Calculations on rhombohedral GaInSSe (space group R3m) (uniaxial strain ∥ [11$\bar{2}$0]: -3%) with r²SCAN+D3(BJ) yield a m$_{h}$* (harmonic average over directions) of 0.355 m_e, a strain energy per atom of 6.409 meV per atom and an axial stress under uniaxial loading (tensile positive) of -2.703 GPa.
Calculations on BaPbZr2O6 (space group Pmm2) with PBEsol (remark: doubtful) yield a m$_{h}$* (harmonic average over directions) of 1.696 m_e.
With PBEsol, we obtain for Pb2SnTiO6 (space group Pmm2) a m$_{h}$* (harmonic average over directions) of 0.544 m_e.
With rev-vdW-DF2, we obtain for Na4H3F (space group Pm-3m) (+1% uniaxial strain along [110]) (remark: doubtful) a m$_{h}$* (harmonic average over directions) of 1.485 m_e.
Calculations on monoclinic hafnium zirconate (space group C2/m) with LAK (remark: doubtful) yield a m$_{h}$* (harmonic average over directions) of 5.307 m_e.
Calculations on tetragonal lead zirconate titanate 50/50 (space group P4/mcc) with PBEsol yield a m$_{h}$* (harmonic average over directions) of 0.465 m_e and a ΔE relative to the I4/m configuration of 13.58 meV per atom.
Calculations on monoclinic O$_{8}$SnTi$_{3}$ (space group C2/m) with PBE yield a m$_{h}$* (harmonic average over directions) of 2.354 m_e.
With PBEsol+D3, we obtain for monoclinic ClLiO$_{3}$ (space group P2$_{1}$/m) (remark: doubtful: it relaxed to a cell whose proportions differ from the given one's by over 8%) a m$_{h}$* (harmonic average over directions) of 1.775 m_e.
With mBJ, we obtain for trigonal In$_{2}$SSe$_{2}$ (space group P$\bar{3}$m1) a m$_{h}$* (harmonic average over directions) of 0.454 m_e.
With PBEsol, we obtain for trigonal AlInSb$_{2}$ (space group P3m1) ((0001) in-plane biaxial strain of -1.5%, no out-of-plane cell relaxation) a m$_{h}$* (harmonic average over directions) of 0.105 m_e, a strain energy per atom of 6.290 meV per atom and a mean biaxial stress (tension positive) of -1.916 GPa.
Calculations on cubic I$_{3}$NaPb (space group Pm$\bar{3}$m) with PBE yield a m$_{h}$* (harmonic average over directions) of 0.137 m_e.
With r²SCAN, we obtain for LuAlNb2O8 (space group Cm) (remark: doubtful) a m$_{h}$* (harmonic average over directions) of 5.227 m_e.
Calculations on orthorhombic O$_{16}$Pb$_{3}$Sn$_{9}$ (space group C222) with r²SCAN yield a m$_{h}$* (harmonic average over directions) of 0.942 m_e.
Calculations on rhombohedral Al$_{2}$HfO$_{6}$Sr (space group R32) (at p = 8 GPa) with r²SCAN (remark: doubtful) yield a m$_{h}$* (harmonic average over directions) of 1.191 m_e.
Calculations on cubic calcium titanium trioxide with PBEsol yield a m$_{h}$* (harmonic average over directions) of 1.134 m_e.
Calculations on rhombohedral Ni$_{3}$O$_{6}$W (space group R3) with PBE (remark: doubtful) yield a m$_{h}$* (harmonic average over directions) of 2.128 m_e.
With mBJ, we obtain for tetragonal Al$_{3}$As$_{2}$P (space group I$\bar{4}$m2) a m$_{h}$* (harmonic average over directions) of 0.338 m_e.
Calculations on orthorhombic O$_{4}$SiSn (space group Cmmm) (+2.25% shear, axes [001] and [010]) with PBEsol yield a m$_{h}$* (harmonic average over directions) of 1.337 m_e, a strain energy per atom of 1.268 meV per atom and a shear stress of 1.808 GPa.
Calculations on YCrO3 (space group Pnma) (+2% biaxial strain in the (100) plane, other dimensions held) with revTPSS (remark: not the ground state) yield a m$_{h}$* (harmonic average over directions) of 2.598 m_e and a largest single-site spin moment (m$_{max}$) of 2.785 μB. Experimentally, YCrO3 (Pnma) has an ordered moment of 2.45 μB (for Cr, at 12 K, by neutron diffraction, on a powder).
With r²SCAN, we obtain for orthorhombic calcium carbonate (space group Pnma) ((001) in-plane biaxial strain of +2.4%, no out-of-plane cell relaxation) (remark: doubtful) a m$_{h}$* (harmonic average over directions) of 3.031 m_e.
Calculations on hexagonal dilithium carbonate (space group P6$_{3}$/mmc) with mBJ (remark: doubtful) yield a m$_{h}$* (harmonic average over directions) of 1.832 m_e.
With PBE, we obtain for KBiZr2O6 (space group C2/m) (-0.75% biaxial strain in the (010) plane) a m$_{h}$* (harmonic average over directions) of 0.743 m_e, a strain energy per atom of 0.990 meV per atom and a mean biaxial stress (tension positive) of -1.107 GPa.
With PBE, we obtain for Mg4CdS5 (space group R3m) (on the lattice of Mg4CdSe5) a m$_{h}$* (harmonic average over directions) of 0.658 m_e.
Calculations on Ti2SnGeO8 (space group Cmm2) (on the lattice of Si2SnGeO8) with LDA yield a m$_{h}$* (harmonic average over directions) of 1.446 m_e.